formula, symmetry, system, theory, remark, result, expt.
La4Co5Ir, C2/m, -, r2SCAN, -, incompressibility 62 GPa, -
CoBr2 (cobalt(II) bromide), #58, (211) surface, r2SCAN+rVV10, -, surface energy γ 0.29 J m-2, -
VWCr2, #225, -, r2SCAN, -, heat of formation 0.05 eV atom⁻¹, -
TiNb3Fe4Al16, #123, -, PBEsol, the magnetic order is undecided, maximum atomic magnetic moment μ_max 0.88 μB; magnetisation μ0M 0.13 T; magnitude of the spin polarisation of the Fermi-level density of states 68 %; energetic preference for ferromagnetism over the lowest-lying alternative ordering 0.0 meV per magnetic atom, -
CuSO4·5H2O, P-1, -, HSE06, -, computed smallest valence-to-conduction band separation at the same k-point 4.59 eV, -
Bi2Cr4V3Te6, P-3m1, -, r2SCAN with spin-orbit coupling in second variation, -, orbital contribution μL to the moment of the most magnetic atom in r²SCAN 0.014 μB, -
W3CrPt8, #65, -, r2SCAN, the magnetic order is undecided, maximum atomic magnetic moment μ_max 2.76 μB; magnetisation μ0M 0.14 T; magnitude of the spin polarisation of the Fermi-level density of states 0.00 %; energetic preference for ferromagnetism over the lowest-lying alternative ordering 0.0 meV per magnetic atom, -
NaCdAs, Pnma, -, derived from the RPA on a second structure type (on r2SCAN's orbitals), -, magnitude of the RPA total-energy difference relative to the half-Heusler phase 45 meV atom⁻¹, -
Cu4HgSi2Te7, #5, -, r2SCAN+rVV10, -, heat of formation -0.11 eV atom⁻¹, -
Li2SiO3 (lithium metasilicate), #36, -, r2SCAN, -, shear modulus 55 GPa; Young modulus 135 GPa, -
SrO (strontium oxide), #129, -, r2SCAN, -, heat of formation -2.69 eV atom⁻¹, "SrO (Fm-3m): formation enthalpy = -592 kJ/mol (298 K, Kubaschewski thermochemical tables)"
Al2NbVTe6, #12, -, r2SCAN+rVV10, -, crystal density 5.58 g/cm3; energy relative to the most stable decomposition products 99 meV atom⁻¹; E_coh 3.88 eV atom⁻¹; N(EF) 0.16 per eV per atom, -
CsRbSrSi4, R3, -, r2SCAN, -, mean atomic volume 32.8 Å^3/atom, -
Ge2MoO7, #65, -, r2SCAN+rVV10, -, computed energy gap 0.33 eV, -
Rh2PdSi3, #19, -, r2SCAN, -, crystal density 7.79 g/cm3; energy relative to the most stable decomposition products -11 meV atom⁻¹; E_coh 5.60 eV atom⁻¹; N(EF) 0.11 per eV per atom, -
ThMn3Al2, P6/mmm, -, r2SCAN, -, maximum atomic magnetic moment μ_max 3.57 μB; magnetisation μ0M 0.00 T; magnitude of the spin polarisation of the Fermi-level density of states 0.00 %; energetic preference for ferromagnetism over the lowest-lying alternative ordering -100 meV per magnetic atom, -
Nb12MoSn3, Pmmm, (212) surface, r2SCAN, -, surface energy γ 2.23 J m-2, -
LuAl3O6, #129, -, r2SCAN, -, net spin moment 0.00 Bohr magnetons per atom, -
Mn2Co4SiP(100) slab, #123, -, r2SCAN, -, surface energy γ 2.10 J m-2, -
RbSc3In3(NO2)F20, P-1, -, r2SCAN, -, heat of formation -3.09 eV atom⁻¹, -
HfTi2O6, #13, -, r2SCAN, -, heat of formation -3.47 eV atom⁻¹, -
double perovskite barium manganese tungstate, -, -, r2SCAN+U, -, maximum atomic magnetic moment μ_max 4.24 μB; magnetisation μ0M 0.00 T; energetic preference for ferromagnetism over the lowest-lying alternative ordering -8 meV per magnetic atom, "ordered moment = 4.5 μB (for Mn, give or take 0.1, at 2 K, by neutron diffraction, on a powder)"
YRuVO6, #33, -, r2SCAN, -, mean atomic volume 11.2 Å^3/atom, -
Y2TiO3(O2)2, #36, -, r2SCAN+rVV10, -, heat of formation -2.84 eV atom⁻¹, -